Within PET-OMat-S (machine-learned potential), Sn$_4$CSi$_3$ (Pmm2) is found to have a volume of 25 Å³ per atom.
Sr$_3$Si$_2$As$_4$ (C2/c) was studied in PBEsol, where its volume equals 26 Å³ per atom. As measured, it has a volume of 26.78 Å³/atom (diffraction).
Cu3Al (Pmmm) was studied in r2SCAN, where its volume equals 12 Å³ per atom.
Within r2SCAN, CuPd$_2$AuSn$_2$ (P-3m1) (P = 7.5 GPa) is found to have a volume of 16 Å³ per atom.
Cd4TeS3 (P-43m) (+1.6% uniaxial strain along [111]) was studied in PBEsol, where its volume equals 27 Å³ per atom.
Pb$_3$C$_2$Ge (P3m1) (+1.5% (0001) biaxial strain) was studied in PBE, where its volume equals 24 Å³ per atom.
TaNb (Pm-3m) was studied in PBE, where its volume equals 18 Å³ per atom.
Within GFN1-xTB (tight binding), Ga$_5$AlP$_6$ (P3m1) (+0.5% (0001) biaxial strain) is found to have a volume of 23 Å³ per atom.
rhombohedral Al2GaInO6 (No. 146) ((0001)-plane biaxial strain: +2%) was studied in PBE, where its volume equals 10 Å³ per atom.
Cd$_5$Se$_2$Te$_3$ (I-4m2) (P = 4 GPa) was studied in r2SCAN+rVV10, where its volume equals 30 Å³ per atom.
w-boron nitride (uniaxially strained by +3% along [0001]) was studied in non-SCC DFTB (tight binding), where its volume equals 7 Å³ per atom. Measurements on unstrained BN (F-43m) find a volume of 5.91 Å³/atom (diffraction).
Ge2Bi2SeSTe3 (Cm) (at 2 GPa) was studied in PBEsol, where its volume equals 28 Å³ per atom.
TaNbN (Cm) (+1.6% (001) biaxial strain) was studied in PBE, where its volume equals 14 Å³ per atom.
Within MACE-MPA-0 (machine-learned potential), Rh$_2$NiAgAl$_{12}$ (I4/mmm) (P = 4 GPa) is found to have a volume of 15 Å³ per atom.
Within Tersoff (force field), diamond cubic silicon (Fd-3m) is found to have a volume of 20 Å³ per atom. In experiments on it, the volume is 20.02 Å³/atom (diffraction).
TaW$_4$ (Fmmm) was studied in PBEsol, where its volume equals 16 Å³ per atom.